Simulation summary

Al4 Au1 Pt1 in P4/mmm by r2SCAN, for the best-conducting or the mean polarisation -> energy of the first plasmon for the polarisation of highest conductivity or averaged over polarisations 2.73 eV
Bi1 Cl1 in C2/m by r2SCAN+D4 -> density ρ 6.35 g/cm^3
KLi2Ru2P2 in I4/mmm by r2SCAN+rVV10 -> heat of formation -0.55 eV per atom
Ag1 Ca1 Zn1 in Pnma by r²SCAN -> solar absorptance of a flat surface 27 %, −ε1/ε2 at 350 nm 1.19, optical reflectivity at a wavelength of 350 nm 58 %, visible light transmittance of a film 10 nm thick 31 %, ΔR between polarizations at 350 nm 22 points
Y5Pt3 in P63/mcm by r2SCAN, from the Fermi surface -> mean free-carrier plasma frequency ωpl 2.47 eV
F2 I1 K1 O2 in P-42₁m by r²SCAN -> volume per atom 17.7 Å³/atom; vs experimental value: F2 I1 K1 O2 (Pca21): volume 17.53 Å³/atom (diffraction)
LuI2Br in C2/m by r2SCAN+rVV10 -> density ρ 5.45 g/cm^3, E_hull (compound itself excluded from the hull) 9 meV atom⁻¹, cohesive energy 3.95 eV per atom
Ge1 O4 Po1 in I4₁/a by r²SCAN (remark: without LO-TO splitting) -> maximum zone-center phonon frequency (no LO-TO splitting) 760 1/cm
B2 Fe1 Lu1 in Pnma by PBE -> volume per atom 11.0 Å³/atom
Ge3 Ru2 Sc3 in Cmcm by PBEsol -> calculated band-gap energy 0.00 eV
Be2 Hf1 in P6/mmm by r2SCAN+rVV10 -> heat of formation -0.19 eV per atom
KWO2N in Pmc21 by r2SCAN, of the electrons alone, at long wavelengths -> birefringence δ 0.020, index of refraction (n) 2.316
N1 P3 Se3 in R3 by r2SCAN+rVV10 -> pressure derivative of the average refractive index (dn/dP) 119.43 10⁻³ per GPa, stress-optical constant C_max 47.67 per TPa, maximum acousto-optical figure of merit n⁶p²/(ρv³) for longitudinal sound waves 507.8 10⁻¹⁵ s³/kg, largest Brillouin scattering figure of merit n⁷p²/ρv 9528.1 10⁻⁹ m² s/kg
Ba1 H1 K2 Sb1 in P4/mmm by r2SCAN+rVV10 -> net magnetization 0.00 μB per atom
B1 Br4 K1 in Pnna by HSE06 -> calculated minimum direct band gap 5.26 eV
Ag3TeI in Pmmn by r2SCAN+rVV10 -> heat of formation -0.09 eV per atom